A sheet of SnCuO2 (space group P4mm) (2 layers) was studied in DFT-LDA (remark: doubtful), where its work function equals 4.95 eV.

The V$_{\mathrm{Cu}}^{×}$ defect in MgCuP (space group Pnma) (24-atom cell) was studied in r2SCAN meta-GGA, where its mean outward shift of the defect site's first shell of neighbours equals -0.040 Å and its largest shift of a host atom equals 0.142 Å.

Within SevenNet-l3i5 (machine-learned potential), ordered Ge$_{0.75}$Si$_{0.25}$ (space group P6$_{3}$mc) is found to have a volume of 22.8 Å³ per atom.

ε-Fe$_{3}$N was studied in GGA-PBE, where its lattice constant a equals 4.654 Å and its lattice constant c equals 4.314 Å. Measurements on Fe3N (P6322) find a = 2.7 Å (hexagonal, hcp iron subcell).

Within GGA-PBE, a (010) slab of CoFe (space group Cmmm) (4.0 Å film) is found to have a calculated band gap of 0.00 eV. In the lab, bulk CoFe (phase not stated) shows a band gap of 0 eV (metallic, no gap).

C14 ZrAl$_{2}$ was studied in r2SCAN meta-GGA (remark: doubtful: it includes the strain energy of another functional's geometry), where its energy of formation equals -0.61 eV per atom. As measured, ZrAl2 (P63/mmc) has a formation enthalpy of -147 kJ/mol (298.15 K, value recommended from a review of earlier thermodynamic measurements).

Within r2SCAN meta-GGA, ordered Sn$_{0.125}$Si$_{0.375}$Ge$_{0.5}$ (space group Cm) is found to have a mean distance from Ge to its 4 nearest neighbours of 2.463 Å.

half-Heusler NiMnSb was studied in GGA-PBE, where its density of states within about 0.2 eV of the Fermi level equals 0.248 states/eV per atom, its mean Fermi velocity equals 8.034 10⁵ m/s and its largest spin moment on one atom equals 3.592 μB. In experiments on it, the ordered moment is 3.85 μB (for Mn, XMCD sum rules).

Within PET-OMat-S+D3(BJ) (machine-learned potential), the As$_{\mathrm{S}}$ defect (next to 3 Cr) in WCrS$_{2}$Se$_{2}$ (space group P3m1) (under -2% of biaxial strain in the (0001) plane, 1 in 8) is found to have a substitution energy of 1.49 eV.

Within GGA-PBE, the Ni$_{\mathrm{Mn}}^{×}$ defect in L12 MnNi$_{3}$ (space group Pm-3m) (32-atom cell) is found to have a mean outward shift of the defect site's first shell of neighbours of -0.025 Å and a largest shift of a host atom of 0.025 Å.

α-Sn (space group Fd-3m) was studied in GFN1-xTB (tight binding), where its bulk modulus equals 59 GPa. In experiments on it, the bulk modulus is 42.5 GPa (semiconducting form).

Within PW91, the Mo$_{\mathrm{Ti}}$ defect (site 1 of 2) in HfZrTi$_{2}$N$_{4}$ (space group I-4m2) (1 in 8) (remark: doubtful: it includes the strain energy of another functional's geometry) is found to have a substitution energy of 2.87 eV.

AlGaP2 (space group Pmmn) was studied in GGA-PBEsol, where its density of states within about 0.2 eV of the Fermi level equals 0.447 states/eV per atom.

Within MACE-MPA-0 (machine-learned potential), Ga$_{3}$AlAs$_{3}$Sb (space group Cm) is found to have a shear modulus (Hill average) of 28.94 GPa, a Young's modulus (Hill average) of 74.59 GPa, a Poisson's ratio (Hill average) of 0.289, a Vickers hardness (empirical estimate) of 4.370 GPa, a longitudinal speed of sound in a polycrystal of 4.489 km/s and a transverse speed of sound in a polycrystal of 2.447 km/s.

Within AM05, Ga$_{2}$PBi (space group R3m) is found to have a density of states within about 0.2 eV of the Fermi level of 0.163 states/eV per atom and a mean Fermi velocity of 4.414 10⁵ m/s.

Within GGA-PBE, MgAlSi$_{4}$ (space group P2/m) (remark: doubtful) is found to have a density of states within about 0.4 eV of the Fermi level of 0.235 states/eV per atom and a highest zone-centre vibration of the computed cell of 446.4 cm⁻¹.